DFT results

Formula & Symmetry & Case & Functional & Remark & Calculated Eg [eV] & expt. \\
\hline
FO2Pd & C222_1, orthorhombic & -3% (010) biaxial strain & LDA & - & 0.00 & - \\
C5NbSi3Ti & P3m1, trigonal & +1% axial strain along [0001] at fixed cross-section & PBEsol & - & 0.00 & - \\
B20 chromium monogermanide & P2_13, cubic & under uniaxial strain of +0.75% in the [111] direction & r2SCAN & - & 0.00 & - \\
gallium(II) sulfide & R-3m, rhombohedral & ε_biax = +2% in the (10-10) plane, all other strains zero & HSE06+D3 & - & 2.54 & GaS (3-layer polytype, R-3m): band gap = 2.55 eV (film, room-temperature photoluminescence) \\
strontium pyrotantalate & Cmc2_1, orthorhombic & +2% (001) biaxial strain & r2SCAN & - & 3.32 & unstrained Sr2Ta2O7 (Cmcm): band gap = 4.5 eV \\
Ag2AuPdSn2 & P4/nmm, tetragonal & - & LDA & - & 0.00 & - \\
AgZnZr & P-62m, hexagonal & shear strain of +2.4% between the [0001] and [1-100] directions & HSE06 & - & 0.00 & - \\
AlGa2SbSe3 & Cm, monoclinic & - & HSE06 & - & 0.83 & - \\
Bi4Pt4Ti3 & I-42m, tetragonal & - & SCAN0 & - & 1.65 & - \\
Be3HgTe4 & P-43m & - & SCAN & - & 1.07 & - \\
ordered Ba0.5Sr0.5SnBr6 & R-3m, rhombohedral & - & PBEsol0 & - & 2.96 & - \\
CdS6Zn5 & R3, rhombohedral & +4.5% axial strain along [11-20] at fixed cross-section & HSE06 & - & 2.85 & - \\
Ga2AlN2P & Imm2 & +1% biaxial strain in the (010) plane, other dimensions held & HSE06 & - & 1.10 & - \\
IrNi2W & I4/mmm, tetragonal & at the lattice parameters of WCoNi2 & PBEsol & - & 0.00 & - \\
Sn7Se6Te & C2/m & on the lattice of Ge7Se6Te & PBEsol & - & 0.00 & - \\
Lu3FeO6 & Cmc21 & on the lattice of La3FeO6 & HSE06 & doubtful: a control may not isolate what it is meant to, or may not be quite as described & 3.90 & - \\
FeSi-type cobalt monosilicide & - & under uniaxial strain of -1% in the [111] direction & PBEsol & - & 0.00 & - \\
C2CrN3Ti4 & I4mm, tetragonal & - & r2SCAN & not the ground state & 0.00 & - \\
Bi2Li2Th & P-3m1, trigonal & at 2 gigapascals & HSE06 & - & 0.59 & - \\
AgGaSc & P-6m2, hexagonal & - & HSE06 & - & 0.00 & - \\
BrC3Cl3N2S3 & P2_1/m, monoclinic & - & HSE06+D3(BJ) & - & 2.69 & - \\
ordered Sr1.5Ca1.5As2Bi & P-62m, hexagonal & - & HSE06 & - & 0.18 & - \\
Ag4AuHf & F-43m, cubic & at the lattice parameters of HfAuCu4 & HSE06 & - & 0.00 & - \\
PtTa2O6 & P42/mnm & - & rSCAN & doubtful: a missing or small moment may come from starting with too little spin, or none & 0.00 & - \\
C4HN5 & P2_1/c, monoclinic & - & r2SCAN+D3(BJ) & - & 4.23 & - \\
CoGa4Mn3 & P4/mmm, tetragonal & at the lattice parameters of Mn3CoAl4 & r2SCAN & doubtful & 0.00 & - \\
Cr2NiZn & P4/mmm, tetragonal & - & HSE06 & - & 0.00 & - \\
Mg7S2Se2Te3 & R3m, rhombohedral & ε_biax = -2.25% in the (11-20) plane, all other strains zero & HSE06 & - & 2.39 & - \\
YOI & R-3m & - & HSE06+D3(BJ) & - & 3.22 & - \\
C18H12F4 & P-1 & +1% uniaxial strain along [010] & Hartree-Fock & - & 7.61 & - \\
FeCo3Ag & Cmcm & - & HISS & - & 0.00 & - \\
AlBiGaN & Pmn2_1, orthorhombic & +1.2% (010) biaxial strain & HSE06+D3(BJ) & - & 0.00 & - \\